Computed values

* wurtzite CdS(112̄0), 8.4 Å film: PBEsol ionisation energy 6.15 eV; vs experimental value: CdS (P63mc): ionisation energy 7.26 eV (photoemission)
* GeSi₂N₄(0 0 1) (P2₁/m), 13.6 Å film: PBEsol ionisation energy 7.28 eV
* TiO₂(B) (C2/m), (1 0 0) surface, 11.7 Å film: BLYP ionisation energy 7.11 eV; vs experimental value: TiO2 (phase not stated): ionisation energy 7.3 eV
* InAlP2 (P3m1), (11-20) surface, 6.0 Å film: PBE ionisation energy 5.57 eV
* wurtzite CdSe(101̄0), 11.2 Å film: HSE06@PBE ionisation energy 6.22 eV; vs experimental value: CdSe (wurtzite, P63mc): ionisation energy 6.62 eV (photothreshold)
* Sc₂InN₃(101̄0) (P3̄m1), 11.3 Å film: PBEsol ionisation energy 3.79 eV
* CdCoBr₄, two-dimensional crystal: PBE ionisation energy 6.21 eV
* ordered W₀.₅Mo₀.₅Se₂ (Pmmn), two-dimensional crystal, 1 layer: PBE+D3(BJ) ionisation energy 5.17 eV
* WSSe (R3m), sheet, 1 layer: PBE+D3(BJ) (remark: doubtful) ionisation energy 5.73 eV
* ordered NbAs₀.₅P₀.₅(0 1 0) (Pc), 14.5 Å film: PBE ionisation energy 4.06 eV
* Zn₃SSe₂(1 0 0) (Cmc2₁), 11.7 Å film: rSCAN ionisation energy 6.25 eV
* BiNbTe4 (Pmn21), (100) surface, 3.8 Å film: PBE ionisation energy 5.27 eV
* B1 RbCl(0 0 1), 16.7 Å film: LDA ionisation energy 6.24 eV
* Se₂SiO₆(0 1 0) (P2₁/c), 6.5 Å film: PBEsol ionisation energy 7.01 eV
* GaSb, (110) film, about 9 Å thick: LDA ionisation energy 4.77 eV
* PdPtCl₄ (Pc), two-dimensional crystal, 2 layers: HSE06@PBE ionisation energy 7.39 eV
* 3C-AlN(1 1 0), 9.3 Å film: SCAN ionisation energy 5.90 eV; vs experimental value: AlN (P63mc): ionisation energy 9.5 eV (air-exposed epitaxial film, unchanged after sputter and anneal, synchrotron ARUPS)
* ordered Cd₀.₅Zn₀.₅S₀.₅Se₀.₅(112̄0) (P3m1), 4.0 Å film: PBE0@PBE ionisation energy 7.21 eV
* InGaZnO₄(112̄0) (R3m), 6.6 Å film: PBEsol ionisation energy 6.38 eV
* Bi₂O₂S(1 0 0) (I4/mmm), 3.8 Å film: SCAN ionisation energy 5.19 eV
* GaAlBAs₃(112̄0) (P3m1), 7.7 Å film: r²SCAN ionisation energy 5.33 eV
* ordered Sn₀.₅Si₀.₂₅Ge₀.₂₅SeS, two-dimensional crystal: PBE ionisation energy 6.11 eV
* ordered Sc₀.₅In₀.₅N, (112̄0)-oriented film, about 7 Å thick: PBEsol ionisation energy 4.65 eV
* HfSSe (P2₁/m), two-dimensional crystal, 3 layers: PBE+rVV10L ionisation energy 5.84 eV